{"compound": "Y2C electride", "method": "revPBE", "magnetic moment per atom [μB/atom]": 0.14}
{"compound": "GdPt", "space_group": "Pnma", "method": "PBEsol", "remark": "in its own antiferromagnetic order", "magnetic moment per atom [μB/atom]": 0.00, "expt.": "saturation moment per atom = 3.35 μB (polycrystal, 4.2 K, spontaneous magnetization)"}
{"compound": "C15 ScCo2", "method": "r2SCAN+D3", "magnetic moment per atom [μB/atom]": 0.69}
{"compound": "LaTi2Al20", "space_group": "Fd-3m", "method": "BEEF-vdW", "magnetic moment per atom [μB/atom]": 0.00}
{"compound": "TlAgSe2", "space_group": "P-31m", "method": "optB86b-vdW", "magnetic moment per atom [μB/atom]": 0.00}
{"compound": "trogtalite (CoSe2)", "method": "HSE06", "magnetic moment per atom [μB/atom]": 0.33}
{"compound": "A15 Nb3Ge", "method": "vdW-DF-cx", "magnetic moment per atom [μB/atom]": 0.00}
{"compound": "ZrAu2", "space_group": "I4/mmm", "method": "MS2", "magnetic moment per atom [μB/atom]": 0.06}
{"compound": "spinel ZnCr2O4", "method": "vdW-DF3-opt2", "remark": "in its own antiferromagnetic order", "magnetic moment per atom [μB/atom]": 0.00}
{"compound": "CsTi3Bi5", "space_group": "P6/mmm", "method": "vdW-DF2", "magnetic moment per atom [μB/atom]": 0.00}
{"compound": "VAu2", "space_group": "Cmcm", "method": "HSE06", "remark": "in its own antiferromagnetic order", "magnetic moment per atom [μB/atom]": 0.00}
{"compound": "monoclinic NiWO4", "method": "vdW-DF-cx", "remark": "in its own antiferromagnetic order", "magnetic moment per atom [μB/atom]": 0.00}
{"compound": "cubic KMnF3", "method": "r2SCAN", "remark": "in its own antiferromagnetic order", "magnetic moment per atom [μB/atom]": 0.00}
{"compound": "zircon-type YCrO4", "method": "HSEsol", "remark": "in its own antiferromagnetic order", "magnetic moment per atom [μB/atom]": 0.00}
{"compound": "BaYb2CuO5", "space_group": "Pnma", "method": "LDA", "magnetic moment per atom [μB/atom]": 0.13}
{"compound": "CeRhIn5", "space_group": "P4/mmm", "method": "LDA", "magnetic moment per atom [μB/atom]": 0.09}
{"compound": "IrSi3", "space_group": "P63mc", "method": "r2SCAN+rVV10", "magnetic moment per atom [μB/atom]": 0.00}
{"compound": "Rh2VSn", "space_group": "I4/mmm", "method": "optB88-vdW", "magnetic moment per atom [μB/atom]": 0.32}
{"compound": "rock-salt VN", "space_group": "Fm-3m", "method": "HSEsol", "remark": "in its own antiferromagnetic order", "magnetic moment per atom [μB/atom]": 0.00}
{"compound": "WCl4", "space_group": "C2/m", "method": "r2SCAN", "magnetic moment per atom [μB/atom]": 0.00}
{"compound": "orthorhombic GdAlO3", "method": "PBE0", "remark": "in its own antiferromagnetic order", "magnetic moment per atom [μB/atom]": 0.00}
{"compound": "thiospinel FeCr2S4", "method": "optB86b-vdW", "magnetic moment per atom [μB/atom]": 0.29, "expt.": "saturation moment per atom = 0.214 μB (spinel)"}
{"compound": "distorted inverse spinel LiCuVO4", "method": "PBE+U", "remark": "in its own antiferromagnetic order", "magnetic moment per atom [μB/atom]": 0.00, "expt.": "saturation moment per atom = 0.1643 μB (single crystal, in a saturating field, along c, 1.3 K, pulsed-field magnetisation)"}
{"compound": "Y5Pb3", "space_group": "P63/mcm", "method": "vdW-DF3-opt2", "magnetic moment per atom [μB/atom]": 0.00}